Simulation summary

orthorhombic dicalcium silicide (space group Pnma) (+1.8% shear deformation between [100] and [010]) was studied in r²SCAN, where its energy difference ΔE with respect to the unstrained lattice equals 0.990 meV/atom and its τ equals 0.639 GPa. Within PBEsol, ZnGeN2 (space group R3m) (at 2.5 GPa) (remark: doubtful) is found to have a distance from nitrogen to the closest atom in its first coordination shell of 1.774 Å. Experimentally, GaN (P63mc) has a volume of 11.52 Å³/atom (diffraction). Within optB88-vdW, hexagonal gallium(III) nitride (space group P-6m2) is found to have a mean atomic volume of 13.8 Å³/atom. Within BLYP+D3, PbZnSeTe (space group Pmm2) is found to have an E_form of -0.46 eV atom⁻¹. monoclinic CoNi3Si4 (space group Pm) (+2% strain applied along the [010] axis) was studied in r2SCAN+rVV10, where its calculated energy gap equals 0.00 eV. When Al0.5In0.5N (alloy, wurtzite, P63mc) is measured, the optical gap is 2.56 eV (film, sputtered on sapphire, degenerate n-type 10^20-10^21 cm-3, Burstein-Moss shifted). monoclinic InAlN2 (space group Cm) (+2.4% biaxial strain in (100), no Poisson relaxation) was studied in HSE06@PBE, where its calculated lowest direct band-gap energy E_dir equals 1.988 eV. orthorhombic ferric phosphate (space group Cmcm) was studied in PBEsol, where its calculated energy gap equals 0.00 eV. orthorhombic CrTiZrN3 (space group Imm2) ((001) in-plane biaxial strain of -1%) was studied in SevenNet-0 (machine-learned potential), where its mean atomic volume equals 10.3 Å³/atom. trigonal PbHfN2 (space group P3m1) was studied in PBE+D3(BJ) (remark: doubtful), where its ε_∞ (isotropic average) equals 7.296 and its orientationally averaged refractive index in the long-wavelength limit equals 2.701. Within PBE+D4, anti-Ruddlesden-Popper Ca4Sb2O (space group I4/mmm) ((001) in-plane biaxial strain of -1%) is found to have an energy difference ΔE with respect to the unstrained lattice of 1.827 meV/atom and an average in-plane stress (σ_xx + σ_yy)/2 (tensile > 0) of -1.215 GPa. As measured, MgZn3O4 (alloy, P63mc) has a band gap of 3.83 eV (film, optical absorption). MgZn3O4 (space group I-42m) (+1.2% biaxial strain in the (001) plane) was studied in PBE0@PBE, where its calculated lowest direct band-gap energy E_dir equals 3.776 eV. Within GFN1-xTB (tight binding), AlB3P4 (space group Imm2) is found to have a mean atomic volume of 18.8 Å³/atom. Within r2SCAN+D3(BJ), trigonal SnReS2Se2 (space group P3m1) is found to have an a of 3.489 Å, a lattice parameter c of 24.47 Å, a crystal density of 6.786 g/cm^3 and a mean NN distance of 2.549 Å. Within PBE+D3(BJ), monoclinic TiSn3Se8 (space group C2/m) (remark: doubtful) is found to have an average DOS within approximately ±0.4 eV of the Fermi level of 0.272 states/eV per atom. calcite-type AlBO3 (space group R-3c) was studied in r²SCAN (remark: without LO-TO splitting), where its top zone-centre optical mode equals 1253 cm^-1. monoclinic Ge3Si2C7 (space group Cm) was studied in PBE, where its distance from germanium to the closest atom in its first coordination shell equals 1.929 Å and its first-shell Ge bond distance (max.) equals 2.667 Å. An atomically thin sheet of Ti2Se3S3 was studied in r2SCANh (remark: doubtful: the step to a band edge, which was taken from another method's bands, may not hold here), where its IP equals 5.71 eV. SnGe (space group F-43m) was studied in PBEsol, where its mean atomic volume equals 28.6 Å³/atom. Within HSE06@PBE, orthorhombic GaAl2As3 (space group Imm2) is found to have a calculated energy gap of 1.94 eV. In the lab, CdGa2Se4 (I-4) shows a volume of 25.28 Å³/atom (diffraction). monoclinic cadmium gallium selenide (space group C2) was studied in PBEsol, where its mean atomic volume equals 25.3 Å³/atom. Within SevenNet-l3i5+D3(BJ) (machine-learned potential), trigonal In4Ga4SSe7 (space group P3m1) ((0001) in-plane biaxial strain of +0.75%) is found to have a mean atomic volume of 27.1 Å³/atom. Within MACE-MPA-0 (machine-learned potential), tetragonal Hf3ZrO8 (space group I-42m) (+2% [001] uniaxial strain, lateral dimensions fixed) is found to have an energy difference ΔE with respect to the unstrained lattice of 3.517 meV/atom and an axial stress under uniaxial loading (tensile positive) of 4.751 GPa. gallium-I (+3.6% biaxial strain in (100), no Poisson relaxation) was studied in SevenNet-l3i5 (machine-learned potential), where its lowest optical-branch frequency at the BZ center (negative for an imaginary mode) equals 44.89 cm^-1. When unstrained CaF2 (fluorite, Fm-3m) is measured, the highest zone-centre phonon is 320 cm⁻¹ (Raman spectroscopy). cubic calcium fluoride (space group Fm-3m) ((111) in-plane biaxial strain of -0.5%) was studied in r²SCAN (remark: without LO-TO splitting), where its top zone-centre optical mode equals 330 cm^-1. rhombohedral PbSi4C3Ge2 (space group R3m) (pressurized to 8 GPa) was studied in LDA, where its mean atomic volume equals 14.5 Å³/atom. In the lab, Ga2AlN3 (alloy, P63mc) shows a band gap of 4.09 eV (film, photoluminescence peak). Within PBE+D3(BJ), orthorhombic Ga2AlN3 (space group Cmc21) ((001) in-plane biaxial strain of -2.4%) is found to have a calculated lowest direct band-gap energy E_dir of 2.737 eV. orthorhombic RbCaBr2I (space group Pmma) (+2.4% strain applied along the [001] axis) was studied in PBE, where its first-shell Rb bond distance (max.) equals 4.301 Å and its mean lateral strain ε_lat equals -0.706 %. When Cs2TiCl6 (Fm-3m) is measured, the volume is 29.64 Å³/atom (diffraction). Within PBEsol, Cs2TiCl6 (space group Fm-3m) is found to have a mean atomic volume of 29.3 Å³/atom. FePtNi2 (space group P4mm) was studied in EAM (force field), where its lowest optical-branch frequency at the BZ center (negative for an imaginary mode) equals 104.6 cm^-1. trigonal Ti3GeO8 (space group P3m1) was studied in PBE+U (remark: doubtful), where its m_e* equals 1.39 m0. As measured, Ir (Fm-3m) has a band gap of 0 eV (a metal, no gap). Within vdW-DF-C09, fcc iridium (space group Fm-3m) is found to have a calculated energy gap of 0.00 eV. Within PBE+D3, monoclinic HgP2 (space group P21/c) (remark: doubtful: it includes the strain energy of another functional's geometry) is found to have an E_form of -0.07 eV atom⁻¹.